We ran PBEsol on stishovite (SiO2) [P4_2/mnm, #136] and found that its unit-cell parameter a is 4.197 angstrom, its unit cell dimension c is 2.679 angstrom, its crystal density is 4.229 g/cm^3, its nearest-neighbor distance averaged over all atoms is 1.766 angstrom, its distance from silicon to the closest atom in its first coordination shell is 1.766 angstrom and its maximum first-shell Si–neighbour separation r_max is 1.816 angstrom. Experimentally, SiO2 (P42/mnm) has a = 4.179, c = 2.665 Å (stishovite, 298 K, X-ray diffraction) and a density of 4.28 g/cm³ (stishovite, calculated from X-ray cell).
When NiI [Fm-3m, #225] is calculated with r²SCAN, the bulk resistivity at room temperature is 17.1 micro-ohm cm.
When LuBSe3 [R-3c] is calculated with PBEsol, the Debye temperature Θ_D from the average sound velocity is 235.1 K.
We ran PBEsol on hcp Hf [P6_3/mmc, #194] (at 2 GPa) and found that its in-plane ρλ product is 15.09 10⁻¹⁶ Ω m² and its ρ_0 × λ (∥ c) is 11.13 10⁻¹⁶ Ω m².
We ran r²SCAN on HfW3Al2C2 [P3m1, #156] and found that its elastic stiffness coefficient c33 is 341.0 GPa, its elastic stiffness coefficient c44 is 155.6 GPa, its Poisson's ratio (Hill) is 0.245, its speed of sound (longitudinal, polycrystalline) is 5.534 km s⁻¹, its transverse wave speed c_T in a polycrystalline solid is 3.214 km s⁻¹ and its Debye temperature Θ_D from the average sound velocity is 442.0 K.
When MgGeN2 [R3m, #160] is calculated with PBEsol (remark: doubtful: the gap is so narrow that the bands may be inverted), the hole effective mass (harmonic mean over directions) is 0.331 m_e.
We ran PBEsol on SiTiN2 [R-3m, #166] and found that its Debye temperature Θ_D from the average sound velocity is 1123 K.
When NaInO2 [R-3m] is calculated with PBEsol (remark: without LO-TO splitting), the highest phonon wavenumber at q = 0 (without LO–TO splitting) is 475 cm⁻¹.
When hexagonal CdSe (at 1 GPa) is calculated with PBEsol, the Debye temperature Θ_D from the average sound velocity is 173.9 K. Experiment gives CdSe (P63mc) at ambient pressure a Debye temperature of 180 K.
We ran PBEsol on anatase HfO2 [I4_1/amd, #141] and found that its wavenumber of the lowest-lying optical phonon at the Brillouin zone centre (negative if imaginary) is 117.5 cm⁻¹, its average high-frequency dielectric constant is 4.140, its direction-averaged lattice contribution to the thermal conductivity at 300 K is 16.20 W/(m·K), its lattice thermal conductivity perpendicular to the c axis at 300 K is 19.88 W/(m·K), its orientation-averaged phonon thermal conductivity at 300 K for isotopically pure material is 16.26 W/(m·K) and its n_avg (long-wavelength limit, mean over directions) is 2.035. Experiment gives HfO2 (monoclinic, P21/c) a thermal conductivity of 1.14 W/(m K). Experiment gives HfO2 (phase not stated) an electronic permittivity of 4 (from refractive index squared), a thermal conductivity of 1.7 W/(m K) (298 K, typical insulator ceramic, specific gravity 9.0) and a refractive index of 2.08 (at 480 nm).
We ran PBE on rock-salt RbH [Fm-3m] and found that its bulk modulus B_0 is 11 GPa. When it is measured, the bulk modulus is 10 GPa (powder, high-pressure X-ray diffraction).
We ran PBEsol on TaNbP2 [P-6m2] and found that its cell volume per atom is 15.5 Å^3/atom.
We ran r²SCAN on NaAu [Fd-3m] and found that its cell volume per atom is 19.7 Å^3/atom.
We ran PBE+D3(BJ) on cristobalite-type BPO4 (at 1.5 GPa) and found that its cell volume per atom is 10.2 Å^3/atom. Measurements on BPO4 (I-4) at ambient pressure find a volume of 10.38 Å³/atom (diffraction).
We ran PET-OMat-S (machine-learned potential) on HfTi2C3 [P-3m1] (remark: without LO-TO splitting) and found that its highest phonon wavenumber at q = 0 (without LO–TO splitting) is 671 cm⁻¹.
We ran PBEsol on LaIrSi3 [I4mm] (-1% biaxial strain in the (001) plane) and found that its strain component in the direction normal to (001) is 0.780 %.